DFT results

| Compound | Symmetry | Case | lab value | Functional | Remark | Result |
|---|---|---|---|---|---|---|
| (110) tetragonal Pt<sub>3</sub>Ru surface | P4/mmm, No. 123 | 7.7 Å slab | - | PBEsol | - | theoretical bandgap energy 0.00 eV |
| monoclinic GaIn<sub>4</sub>As<sub>4</sub>Sb | Cm, No. 8 | - | - | HSE06 | - | theoretical bandgap energy 0.25 eV |
| Ga2S2Te | I41md | Se substituting for Te, 1 in 6 | - | HSEsol | - | theoretical widest DOS gap near the Fermi level E<sub>F</sub> 2.926 eV; theoretical occupied-unoccupied gap 2.926 eV |
| orthorhombic CoAl<sub>4</sub>NiPt<sub>4</sub> | Amm2, No. 38 | - | - | r2SCAN+rVV10 | - | electronic DOS in a window of about ±0.4 eV centered on the Fermi energy 0.338 states/eV per atom; spin polarisation near the Fermi level -7.91 %; largest single-site spin moment (m<sub>max</sub>) 1.816 μ_B |
| monoclinic yttrium(III) selenide | C2/c, No. 15 | - | - | SevenNet-0+D3(BJ) (machine-learned potential) | - | bulk modulus B 45 GPa |
| (010) orthorhombic Nb<sub>11</sub>Hf surface | Cmmm, No. 65 | 13.9 Å slab | - | AM05 | - | E<sub>vac</sub> − E<sub>F</sub> 4.07 eV |
| cubic Cu<sub>12</sub>PtNi<sub>3</sub> | Im-3m, No. 229 | - | - | EAM (force field) | - | atomic volume 11.6 Å3/atom |
| monoclinic ZnLiRbO<sub>2</sub> | C2/m, No. 12 | - | - | MACE-MPA-0 (machine-learned potential) | - | atomic volume 14.5 Å3/atom |
| (100) tetragonal GaLa<sub>5</sub>Se<sub>4</sub> surface | I4/m, No. 87 | 19.2 Å slab | - | HSE06 | - | E<sub>vac</sub> − E<sub>F</sub> 2.50 eV |
| trigonal Fe<sub>2</sub>Ti<sub>3</sub>Zr<sub>6</sub>Hf<sub>3</sub>Se<sub>4</sub> | P31m, No. 157 | - | - | mBEEF | doubtful: it includes the strain energy of another functional's geometry | mixing energy relative to Hf<sub>3</sub>Zr<sub>3</sub>FeSe<sub>2</sub> and Zr<sub>3</sub>Ti<sub>3</sub>FeSe<sub>2</sub> in the P31m structure 23.24 meV/atom |
| triclinic Ga<sub>6</sub>InSb<sub>7</sub> | P1, No. 1 | neutral indium-on-antimony antisite defect (In<sub>Sb</sub>) (site 7 of 7), periodic cell with 28 atoms | - | HSE06 | - | theoretical occupied-unoccupied gap 0.000 eV |
| (11-20) rhombohedral Ba<sub>4</sub>SiGe surface | R-3m, No. 166 | 11.1 Å slab | - | SevenNet-l3i5 (machine-learned potential) | - | surface energy 0.17 J m⁻² |
| tetragonal BiZrSc | I4/mmm, No. 139 | zirconium-site niobium (Nb<sub>Zr</sub>), 1-in-10 replacement | - | PBEsol | - | ΔE<sub>sub</sub> 0.54 eV |
| orthorhombic Ru<sub>3</sub>VNb<sub>4</sub> | Cmmm, No. 65 | - | - | PET-OMat-S (machine-learned potential) | - | transverse wave speed c<sub>T</sub> in a polycrystalline solid 2.855 km s⁻¹; elastic-constant Debye temperature T<sub>D</sub> 379.0 K |
| (001) tetragonal MgK<sub>2</sub>H<sub>4</sub> surface | I4/mmm, No. 139 | 20.1 Å slab | - | PBEsol | doubtful: the cell may not be fully relaxed | surface energy 0.14 J m⁻² |
| TiPtO4 | I41md | (110) surface, 13.8 Å film | - | vdW-DF2 | doubtful: it includes the strain energy of another functional's geometry | surface energy 1.37 J m⁻² |
| (100) orthorhombic MoTaSi surface | Pnma, No. 62 | 13.6 Å slab | - | r²SCAN | - | electronic DOS in a window of about ±0.2 eV centered on the Fermi energy 0.647 states/eV per atom |
| (110) tetragonal MoW<sub>5</sub>Ta<sub>4</sub> surface | P4/mmm, No. 123 | 9.0 Å slab | - | r²SCAN | - | theoretical bandgap energy 0.00 eV |
| Ca2Pd4InSb3 | P-4m2 | neutral Pd-on-Ca antisite, 30-atom cell, from the pure elements | - | BEEF-vdW | doubtful: it includes the strain energy of another functional's geometry | energy of formation 2.58 eV |
| Ti4VGe3 | I4/mcm | (101) surface, 8.8 Å film | - | r²SCAN | - | average nearest-neighbor distance ⟨d<sub>NN</sub>⟩ 2.554 angstrom; extent of the slab's atomic coordinates along the surface normal 7.717 angstrom; min. internuclear distance 2.377 angstrom |
| hexagonal Al<sub>2</sub>Ag<sub>3</sub>La | P6/mmm, No. 191 | - | a = 5.565, c = 4.521 Å (diffraction) | r²SCAN | - | unit cell dimension a 5.740 angstrom; length of lattice vector c 4.256 angstrom |
| monoclinic ZnMg<sub>3</sub>O<sub>4</sub> | C2/m, No. 12 | neutral magnesium vacancy (V<sub>Mg</sub>) (site 3 of 3), periodic cell with 32 atoms | - | r²SCAN | - | average outward movement of the atoms coordinating the defect site 0.151 angstrom; largest atomic shift in the host crystal 0.224 angstrom |
| (110) tetragonal Cd<sub>2</sub>OSe surface | I-42d, No. 122 | 7.9 Å slab | - | HISS | - | electron affinity χ 4.30 eV |
| tetragonal Al<sub>3</sub>PtFe<sub>2</sub> | P4/mmm, No. 123 | - | - | MACE-MPA-0 (machine-learned potential) | - | formation energy from the elements -0.57 eV atom⁻¹ |